First-principles data

MoSTe (P6₃mc, #186) / PBEsol (remark: doubtful: it includes the strain energy of another functional's geometry) / E_form -0.6 eV/atom
GaAlAsP (Cm), +3% uniaxial strain along [100], other dimensions held / LAK / electron effective mass m* 0.39 m_0
RuHf₃N₂ (Cc, #9) / PET-OMat-S (machine-learned potential) / E_form -1.0 eV/atom
Sn₆Cu₅Pt (C2/m, #12), (001) plane strained biaxially by +2% / PBEsol / lattice parameter along the a axis 12.67 Å / b-axis lattice constant 4.201 Å / cell parameter along the c axis 8.569 Å / density ρ 8.917 g/cc / avg. NN distance rNN 2.598 Å / minimum distance from Sn to its nearest neighbors 2.639 Å
ordered NbAs₀.₅P₀.₅ (Imm2, #44), uniaxial strain ∥ [001]: +1% / PBE / mean density of states in a window of roughly ±0.4 eV centred on EF 0.294 states/eV per atom / E_strain 0.856 meV/atom / tension-positive uniaxial stress 1.752 GPa
La-123 (La-123), +1.6% biaxial strain in (001), no Poisson relaxation / CHGNet 0.3.0 (machine-learned potential) / E_strain 5.626 meV/atom / mean in-plane normal stress in the tension-positive convention 3.854 GPa
ordered EuCd₀.₅Zn₀.₅ (P4/mmm, #123), 2 GPa / RPBE (remark: doubtful) / mean density of states in a window of roughly ±0.2 eV centred on EF 0.582 states/eV per atom / avg. Fermi velocity vF 5.350 10⁵ m/s / spin polarization near EF -1.24 %
Al₂Bi₂As₃I₃, ultrathin sheet / rVV10 / calculated lowest direct bandgap 0.873 eV
SnPb2SiGe4 (Amm2), -0.75% biaxial strain in the (010) plane / PBE (remark: doubtful: the average over energy may be far from the value at the Fermi level itself, and can even change the other way) / mean density of states in a window of roughly ±0.2 eV centred on EF 0.117 states/eV per atom
ordered Sc₀.₅In₀.₅N (Pmn2₁, #31), uniaxial strain ∥ [001]: +2.4% / WC / electron effective mass m* 0.33 m_0
AlBN₂ (P-3m1, #164) / LDA (VWN) / calculated lowest direct bandgap 2.090 eV
ordered Zr₀.₂₅Ti₀.₇₅Se₂ (P-4m2, #115) / r2SCAN / mean density of states in a window of roughly ±0.4 eV centred on EF 0.273 states/eV per atom
AlIn₂P₂Sb (P3m1, #156) / r²SCAN+D3(BJ) (remark: doubtful: it includes the strain energy of another functional's geometry) / E_form -0.3 eV/atom
ordered In₀.₅Al₀.₅Se (Cm, #8), uniaxial strain ∥ [100]: -1% / GLLB-SC / harmonic average of the effective mass of holes over crystal directions 0.391 m_0
PbSnNa₂I₆ (P4/m, #83) / PBE / E_form -0.9 eV/atom
MgPb₂S₂Se (P3m1, #156) / PET-MAD-S 1.6 (machine-learned potential) / Voigt–Reuss–Hill shear modulus 29.07 GPa / E_Hill 74.74 GPa / elastic constant C11 88.57 GPa / elastic constant C12 37.78 GPa / elastic constant C13 43.85 GPa / elastic constant C33 95.99 GPa
L12 FePt₃ (Pm-3m, #221) / PW91 (remark: not the ground state) / softest optical mode frequency at q = 0 (negative if unstable) 78.08 cm-1
MoTiN₂ (P6₃/mmc, #194), (0001) plane strained biaxially by +1% / PBEsol / mean density of states in a window of roughly ±0.2 eV centred on EF 0.606 states/eV per atom / E_strain 3.863 meV/atom / mean in-plane normal stress in the tension-positive convention 6.556 GPa
NbW₂TiSi₄ (Pmm2, #25), uniaxial strain ∥ [010]: +1% / PBEsol / calculated band-gap energy 0.0 eV
Ga₃B₃N₅P (P3m1, #156), constrained to the Al₃B₃N₅P lattice / r²SCAN+rVV10 / avg. NN distance rNN 1.698 Å / avg. 1NN shell distance (Ga site) 1.857 Å
TiZrBa₂O₆ (Pmm2, #25), 6 GPa / GLLB-SC (remark: doubtful) / electron effective mass m* 1.44 m_0
PdCo (Pmmn, #59), (010) plane strained biaxially by +0.75% / PET-OMat-S (machine-learned potential) / V/N 13 Å³/atom
rhenium (Re) (P6₃/mmc, #194), uniaxial strain ∥ [0001]: +3% / EAM (force field) / V/N 15 Å³/atom
ordered Cd₀.₂₅Zn₀.₇₅Te (Amm2, #38), uniaxial strain ∥ [001]: +2.4% / PBE / V/N 31 Å³/atom
Ba2CoMoO6 (Fm-3m) / PBE / V/N 13 Å³/atom [measured: volume 13.22 Å³/atom (diffraction)]
PtTiSi (F222, #22) / r2SCAN (remark: doubtful: it includes the strain energy of another functional's geometry) / E_form -0.6 eV/atom
GeBiSbTe₄ (P2, #3) / PBE / V/N 34 Å³/atom
Ti₄C₃ (R-3m, #166), (10-10) plane strained biaxially by +3% / PBEsol / (10-10) out-of-plane strain -4.364 %
Pb₈HgAu (C222, #21) / AM05 (remark: doubtful) / Fermi-level density of states 0.368 states/eV per atom
Cd2OTe (P3m1) / PBE / lattice parameter along the a axis 4.078 Å / cell parameter along the c axis 7.056 Å / density ρ 6.019 g/cc / avg. NN distance rNN 2.391 Å / minimum distance from Te to its nearest neighbors 2.788 Å / maximum distance from Te to its first-shell neighbors 2.901 Å
AgZr₃ (Pm-3m, #221), (001) plane strained biaxially by -0.5% / MACE-MPA-0 (machine-learned potential) (remark: without LO-TO splitting) / highest-frequency Γ mode without LO–TO splitting 178 cm-1
14H-SiC (P3m1) / PBE / V/N 10 Å³/atom [measured: volume 10.35 Å³/atom (diffraction)]